{"compound": "W", "space_group": "Pm-3n", "method": "spline MEAM (force field)", "V/N [Å3/atom]": 16, "experimental value": "volume = 16.42 Å³/atom (diffraction)"}
{"compound": "rhombohedral AgSr", "space_group": "R-3m", "method": "DFT (r2SCAN)", "formation enthalpy [eV atom⁻¹]": -0.2}
{"compound": "Sr2ZnNAs", "space_group": "P21/m", "method": "PET-OMat-S (machine-learned potential)", "V/N [Å3/atom]": 23}
{"compound": "monoclinic NbYO4", "space_group": "C2/m", "method": "DFT (r2SCAN)", "formation enthalpy [eV atom⁻¹]": -3.4}
{"compound": "B20 AlPd", "method": "rSCAN", "density of electronic states g(E) within roughly 0.2 eV on either side of the Fermi level [states/eV per atom]": 0.257}
{"compound": "tetragonal Sn2ZnCdSb4", "space_group": "I-4", "system": "under an applied pressure of 4.5 GPa", "method": "DFT (r2SCAN)", "remark": "without LO-TO splitting", "ω_max(Γ) [cm-1]": 216}
{"compound": "VAuGa", "space_group": "P-62m", "system": "on the lattice of VIrGa", "method": "DFT (r2SCAN)", "magnetic moment [μB per atom]": 0.8}
{"compound": "BaSnV2O8", "space_group": "P-3m1", "method": "PET-OMat-S (machine-learned potential)", "remark": "without LO-TO splitting", "ω_max(Γ) [cm-1]": 936}